Computed values

| formula | symmetry | case | method | remark | result | experiment |
|---|---|---|---|---|---|---|
| L12 NbRu3 | Pm-3m | arsenic at the niobium position, 1 out of 8 | optB88-vdW | doubtful: it includes the strain energy of another functional's geometry | substitutional energy 1.88 eV | - |
| PtAu8 (001) surface | I4/mmm | 4.1 Å thick film | r2SCAN meta-GGA | - | surface energy γ 1.21 J/m2 | - |
| ordered ScP0.5As0.5 | R-3m | neutral phosphorus monovacancy, 28-atom supercell, referenced to the pure elements | r2SCAN+D3(BJ) | - | defect formation enthalpy ΔH_f 3.64 eV | - |
| wolframite-type MgWO4 (001) surface | P2/c | 9.9 Å thick film | LAK | - | EA 3.96 eV | - |
| orthorhombic PtSi | Pnma | copper at the platinum position, 1 out of 16 | DFT (PBEsol) | - | DOS within ~0.4 eV of E_F 0.256 states/eV per atom | - |
| BaAgCuS2 | Cmme | - | r2SCAN meta-GGA | - | atomic volume 22.0 Å3/atom | - |
| Hf3Zr3Fe8In2 | Cm | - | HSEsol | - | calculated E_g 0.00 eV | - |
| Ba6In2O | P21/c | neutral O vacancy, 36-atom cell | HSE06 hybrid DFT | - | DOS within ~0.4 eV of E_F 0.880 states/eV per atom | - |
| Cu2GaFeS4 | C2 | - | SCAN+rVV10 | - | DOS within ~0.4 eV of E_F 0.314 states/eV per atom; spin polarization near the Fermi level -25.67 %; maximum atom-resolved spin moment 3.614 μ_B | - |
| SrTeO4 | C2/c | - | DFT (PBEsol) | - | atomic volume 14.2 Å3/atom | SrTeO4 (Pbcn): volume 15.40 Å³/atom (295 K, diffraction) |
| NbRhPt3 (001) surface | Cmcm | 3.9 Å thick film | r2SCAN meta-GGA | - | surface energy γ 2.38 J/m2 | - |
| Co3Si | Pmmn | (100) surface, 7.9 Å film | WC | - | net magnetic moment μ 0.93 Bohr magnetons per atom | - |
| Ga2SeS | Pm | - | HSE06+D3(BJ) | doubtful | electron effective mass 0.41 m_e | - |
| PtS2 | Fd-3m | - | MACE-MPA-0+D3(BJ) (machine-learned potential) | - | atomic volume 19.8 Å3/atom | PtS2 (P-3m1): volume 18.26 Å³/atom (diffraction) |
| BaMgBiH | P4/nmm | (100) surface, 7.1 Å film | r2SCAN meta-GGA | - | surface energy γ 0.65 J/m2 | - |
| Ta3SiGe4 | P-43m | - | vdW-DF | - | calculated E_g 0.00 eV | - |